{"formula": "Ti2SrBaO6", "sg": "P4mm, tetragonal", "case": "(001) in-plane biaxial strain of +1.5%", "xc": "CHGNet 0.3.0 (machine-learned potential)", "energy relative to the unstrained structure [meV/atom]": 4.404, "mean in-plane normal stress in the tension-positive convention [GPa]": 3.590}
{"formula": "Hf3SiO8", "sg": "Immm, orthorhombic", "case": "(100) in-plane biaxial strain of -2.25%", "xc": "HSE06@PBE", "computed energy gap [eV]": 4.65}
{"formula": "HfZr3O8", "sg": "Cmmm", "case": "at 6 GPa", "xc": "GGA-PBEsol", "longest Zr–neighbour distance in the first coordination sphere [Å]": 2.181, "volumetric change [%]": -2.185}
{"formula": "Bi2Mg2Yb", "sg": "P-3m1, trigonal", "case": "(0001) in-plane biaxial strain of -1.2%", "xc": "SevenNet-0 (machine-learned potential)", "energy relative to the unstrained structure [meV/atom]": 1.066, "mean in-plane normal stress in the tension-positive convention [GPa]": -0.475}
{"formula": "PbCsI3", "sg": "P4/mbm, tetragonal", "case": "(001) in-plane biaxial strain of -1%", "xc": "PET-MAD-S 1.6+D3(BJ) (machine-learned potential)", "energy relative to the unstrained structure [meV/atom]": 1.047, "mean in-plane normal stress in the tension-positive convention [GPa]": -0.359}
{"formula": "CsCl-type CdAu", "xc": "LDA+SOC", "density of electronic states g(E) within roughly 0.2 eV on either side of the Fermi level [states/eV per atom]": 0.242, "average Fermi velocity [10⁵ m/s]": 14.90}
{"formula": "PbTl2O3", "sg": "Cmcm, orthorhombic", "xc": "MACE-MPA-0 (machine-learned potential)", "enthalpy of formation [eV atom⁻¹]": -0.82}
{"formula": "cubic ReO3", "sg": "Pm-3m", "case": "started as Im-3", "xc": "GGA-PBEsol", "mean atomic volume [Å3/atom]": 13.1, "experiment": "volume 13.02 Å³/atom (diffraction)"}